Computed values

rhombohedral barium strontium ruthenium oxide (BaSr2Ru3O9) (space group R3m, #160) was studied in PBEsol, where its formation energy equals -1.9 eV per atom.
tetragonal Ag-Cu compound Ag9Cu (space group P4/m, #83) was studied in BEEF-vdW (remark: doubtful: it includes the strain energy of another functional's geometry), where its formation energy equals 0.1 eV per atom.
Within r2SCAN+SOC, orthorhombic Ca-Rh-Zn compound CaRhZn2 (space group Cmcm, #63) is found to have a formation energy of -0.4 eV per atom.
Sr2AuN (space group R3m) was studied in r²SCAN, where its formation energy equals -0.8 eV per atom.
Within SevenNet-l3i5 (machine-learned potential), orthorhombic ordered LaP0.25As0.75 (space group Cmmm, #65) is found to have a formation energy of -1.6 eV per atom.
Within HSE06, hexagonal zirconium gallium antimonide (Zr6GaSb2) (space group P-62m, #189) is found to have a formation energy of -0.8 eV per atom.
Within rVV10, a 2D sheet of monoclinic niobium titanium selenide (Nb2TiSe6) (space group C2/m, #12) (1 layer) is found to have a formation energy of -0.8 eV per atom.
Ba2CuZn (space group P63/mmc) was studied in WC, where its formation energy equals 0.0 eV per atom.
Ca4Bi4O8ICl3 (space group Cm) was studied in MACE-MPA-0 (machine-learned potential), where its formation energy equals -2.1 eV per atom.
NaAcPb2S4 (space group I4/mmm) was studied in r²SCAN, where its formation energy equals -1.4 eV per atom.
Within PBEsol, tetragonal NiPdPt2Fe2Mn4 (space group I4mm, #107) is found to have a formation energy of 0.0 eV per atom.
Within PET-MAD-S 1.6 (machine-learned potential), orthorhombic V-Mo compound VMo2 (space group Cmcm, #63) is found to have a formation energy of -0.1 eV per atom.
trigonal Cu-Au compound Cu2Au7 (space group P-31m, #162) was studied in r²SCAN, where its formation energy equals 0.0 eV per atom.
A sheet of Zr3TaSe7Te (space group Cm) (1 layer) was studied in r2SCAN+D3(BJ), where its formation energy equals -1.2 eV per atom.
As measured, SrAl2O4 (P21) has a formation enthalpy of -2325 kJ/mol (298 K, Barin's thermochemical tables). SrAl2O4 (space group Ama2) was studied in HSE06, where its formation energy equals -3.2 eV per atom.
monoclinic Ga2In2BAs5 (space group Cm, #8) was studied in r2SCAN+SOC (remark: doubtful: it includes the strain energy of another functional's geometry), where its formation energy equals -0.2 eV per atom.
Within vdW-DF-cx, monoclinic palladium zinc antimonide (Pd8Zn2Sb) (space group C2/m, #12) (remark: doubtful: it includes the strain energy of another functional's geometry) is found to have a formation energy of -0.4 eV per atom.
Within BLYP, tetragonal calcium nickel silicide (CaNiSi3) (space group I4mm, #107) (remark: doubtful: it includes the strain energy of another functional's geometry) is found to have a formation energy of -0.3 eV per atom.
Within mBEEF, tetragonal Ag-In compound Ag2In3 (space group P4/mbm, #127) (remark: doubtful: it includes the strain energy of another functional's geometry) is found to have a formation energy of 0.0 eV per atom.
Within HSE06, tetragonal Hf-Ru-Zn compound Hf5Ru4Zn (space group P4/mmm, #123) (remark: doubtful: it includes the strain energy of another functional's geometry) is found to have a formation energy of -0.8 eV per atom.
Within HSE06, rhombohedral magnesium lanthanum hafnium oxide (MgLa2HfO6) (space group R-3, #148) is found to have a formation energy of -3.4 eV per atom.
tetragonal iron gallium silicide (Fe5Ga2Si) (space group I4/mmm, #139) was studied in SevenNet-0 (machine-learned potential), where its formation energy equals -0.3 eV per atom.
Within SCAN, a 2D sheet of ordered In0.75Ga0.25Se (remark: doubtful: it includes the strain energy of another functional's geometry) is found to have a formation energy of -0.6 eV per atom.
Within r²SCAN, tetragonal Sc-Zr-Zn compound ScZr2Zn3 (space group P4/mmm, #123) is found to have a formation energy of -0.3 eV per atom.
SrGeF6 (space group Fm-3m) was studied in r2SCAN+SOC, where its formation energy equals -3.3 eV per atom.
Within SCAN+rVV10, rhombohedral magnesium manganese fluoride (MgMn2F6) (space group R-3, #148) (remark: doubtful: it includes the strain energy of another functional's geometry) is found to have a formation energy of -3.1 eV per atom.
Within vdW-DF3-opt2, tetragonal ordered Ba0.5Ca0.5 (space group P4/nmm, #129) (remark: doubtful: it includes the strain energy of another functional's geometry) is found to have a formation energy of 0.0 eV per atom.
AsP (space group C2/m) was studied in SevenNet-0 (machine-learned potential) (remark: doubtful: it includes the strain energy of another functional's geometry), where its formation energy equals 0.1 eV per atom.
Within PET-OMAD-S (machine-learned potential), orthorhombic ordered Zn0.25Cd0.75S0.25Se0.5Te0.25 (space group Amm2, #38) is found to have a formation energy of -0.5 eV per atom.
Within HSE06, Ti3MoCo2SiGe2 (space group Pm) (remark: doubtful: it includes the strain energy of another functional's geometry) is found to have a formation energy of -0.5 eV per atom.
monoclinic Ti-Mo compound TiMo3 (space group P21/m, #11) was studied in r2SCAN-L (remark: doubtful: it includes the strain energy of another functional's geometry), where its formation energy equals -0.1 eV per atom.
rhombohedral ordered InP0.6As0.4 (space group R-3m, #166) was studied in BEEF-vdW (remark: doubtful: it includes the strain energy of another functional's geometry), where its formation energy equals 0.0 eV per atom.